Simulation summary

[GGA-PBEsol] bismuth indium hafnium oxide (BiInHf2O8) (P2): E_form = -2.3 eV per atom
[GGA-PBEsol] intermetallic Hf2PtBe3 (P63/mmc): E_form = -0.5 eV per atom
[r2SCAN meta-GGA] tantalum iron cobalt antimonide (Ta2FeCoSb2) (P-4m2): E_form = -0.1 eV per atom
[r2SCAN meta-GGA] intermetallic TaOs4Al3 (Pmma): E_form = -0.4 eV per atom
[r2SCAN meta-GGA] CaZrO3 (R-3): E_form = -3.6 eV per atom [experimental value: CaZrO3 (Pnma): formation enthalpy -1776 kJ/mol, or -3.682 eV/atom (powder, 298.15 K, hydrofluoric acid solution calorimetry)]
[r2SCAN meta-GGA] LuTc2SiC (Cmcm): E_form = -0.3 eV per atom
[r2SCAN meta-GGA] double perovskite Sr2InSbO6: E_form = -2.4 eV per atom
[r2SCAN meta-GGA] InSnTe2 (P4/mmm): E_form = -0.3 eV per atom
[r2SCAN meta-GGA] SrGaGeN3 (P21): E_form = -0.7 eV per atom
[r2SCAN meta-GGA] yttrium nickel silicide (YNi2Si2) (Pbcm): E_form = -0.7 eV per atom
[r2SCAN meta-GGA] anti-NiAs-type NbN: E_form = -1.3 eV per atom [experimental value: NbN (phase not stated): formation enthalpy -56.2 kcal/mol (298 K)]
[r2SCAN meta-GGA] In3ClF2 (P213): E_form = -1.5 eV per atom